Simulation summary

GW (G0W0 from PBEsol) run on YBiV2O8 (space group I-4m2) finished: theoretical electronic band gap = 4.4 eV; vs experiment: Bi0.5Y0.5VO4 (alloy, I41/amd): band gap 2.7 eV (diffuse reflectance onset)
PBEsol run on LaAu3SiAl (space group P2/m), on the lattice of LaAu3GaAl finished: theoretical electronic band gap = 0.0 eV
GW (G0W0 from PBE) run on CdI2-type MgCl2, +1.5% biaxial strain in the (0001) plane finished: theoretical electronic band gap = 7.9 eV; vs experiment: unstrained MgCl2 (R-3m): band gap 9.2 eV
PBEsol run on AlBN2 (space group P-6m2) finished: theoretical electronic band gap = 3.0 eV
PBE run on Ga8In2As5Sb5 (space group Cm) finished: theoretical electronic band gap = 0.0 eV
PBE run on VMnFe4 (space group P63mc) (remark: doubtful) finished: theoretical electronic band gap = 0.0 eV
PBE0 run on GeHfO4 (space group Cmmm), on the lattice of GeTiO4 finished: theoretical electronic band gap = 4.4 eV
B3LYP run on Mo2S3Te (space group P3m1), +1.5% uniaxial strain along [0001], other dimensions held finished: theoretical electronic band gap = 1.2 eV
LDA+SOC run on Sn2CGe (space group Pmm2), at 4.5 GPa finished: theoretical electronic band gap = 0.0 eV
WC run on Y2GeSiO7 (space group Cm), -1% biaxial strain in the (001) plane finished: theoretical electronic band gap = 4.5 eV
PBE run on SiGe7 (space group Cm) finished: theoretical electronic band gap = 0.0 eV
HSE06@PBE run on Ge5SiN8 (space group F-43m), +1% biaxial strain in the (111) plane finished: theoretical electronic band gap = 2.9 eV